Mg3As2 (space group Pn-3m) | PBEsol | energy of formation: -0.44 eV per atom [measured: Mg3As2 (phase not stated): formation enthalpy = -371.5 kJ/mol (298 K)]
CaZrCo4Si4 (space group C2/m, No. 12) | PW91 (remark: doubtful: it includes the strain energy of another functional's geometry) | energy of formation: -0.66 eV per atom
beta-Si3N4 | PBE+D3(BJ) (remark: doubtful: it includes the strain energy of another functional's geometry) | energy of formation: -1.21 eV per atom [measured: formation enthalpy = -828 kJ/mol (powder, 298.15 K, fluorine combustion calorimetry)]
Ti2SnO6 (space group C222, No. 21) | WC | energy of formation: -2.44 eV per atom
Zn3CdTe3Se (space group R3m, No. 160) | PBEsol | energy of formation: -0.43 eV per atom
ordered In0.5Ga0.5Sb (space group P3m1, No. 156) | PBE (remark: doubtful: it includes the strain energy of another functional's geometry) | energy of formation: -0.10 eV per atom
Ta3GeSi5 (space group C2, No. 5) | PET-MAD-S 1.6 (machine-learned potential) | energy of formation: -0.41 eV per atom
CdZn2O3 (space group P31m, No. 157) | MACE-MPA-0 (machine-learned potential) | energy of formation: -1.41 eV per atom
SnSi5C6 (space group P3m1, No. 156) | PBE+D3(BJ) (remark: doubtful: it includes the strain energy of another functional's geometry) | energy of formation: -0.04 eV per atom
CoCuSn (space group P63/mmc, No. 194) | SevenNet-0 (machine-learned potential) | energy of formation: 0.17 eV per atom
NaAg3C2O6 (space group P-3m1, No. 164) | PBEsol+D3 | energy of formation: -0.97 eV per atom
CaCdSn2O6 (space group R3, No. 146) | PBE | energy of formation: -1.84 eV per atom